DFT results

Re1 S1 Se1 (space group P-3m1, No. 164) was studied in rev-vdW-DF2, where its computed VBM–CBM gap equals 0.00 eV. Measurements on Re1 S1 Se1 (alloy, P-1) find an optical gap of 1.39 eV (exciton peak in optical absorption).
Within DFT-LDA, VSnS4 (space group P2/m) (-1.5% biaxial strain in the (100) plane) is found to have a density of electronic states g(E) within roughly 0.2 eV on either side of the Fermi level of 0.462 states/eV per atom, a spin polarization ratio near the Fermi energy of 47.78 % and a maximum spin magnetic moment on a single atom of 0.803 μB.
CuRh2O4 (space group Fd-3m) (+0.5% biaxial strain in the (001) plane) was studied in DFT (PBEsol), where its ρ equals 7.172 g/cm^3, its average nearest-neighbor distance ⟨d<sub>NN</sub>⟩ equals 2.016 angstrom, its minimum first-shell distance around Cu equals 2.007 angstrom, its longest Cu bond length in the first coordination shell equals 2.007 angstrom and its out-of-plane strain normal to (001) equals -0.896 %.
Within r2SCAN meta-GGA, NaVMo2O8 (space group C2/c) is found to have a net magnetic moment μ of 0.00 Bohr magnetons per atom.
Within DFT (PBEsol), NaLi5P2 (space group P3m1) is found to have a lattice parameter along the a axis of 4.274 angstrom, a c-axis lattice parameter of 8.016 angstrom, a ρ of 1.566 g/cm^3, an average nearest-neighbor distance ⟨d<sub>NN</sub>⟩ of 2.513 angstrom, a minimum first-shell distance around Na of 2.689 angstrom and a longest Na bond length in the first coordination shell of 2.949 angstrom.
Ge1 Pt4 Sn1 (space group P-6m2, No. 187) was studied in rSCAN, where its formation energy equals -0.25 eV atom⁻¹.
Cd1 Mn1 Te2 (space group P-4m2, No. 115) was studied in MACE-MPA-0 (machine-learned potential), where its formation energy equals -0.32 eV atom⁻¹.
Ge1 O8 Si3 (space group C2, No. 5) (biaxially strained by -0.8% in the (001) plane) was studied in PET-OMat-S (machine-learned potential), where its volume equals 15.1 A^3/atom.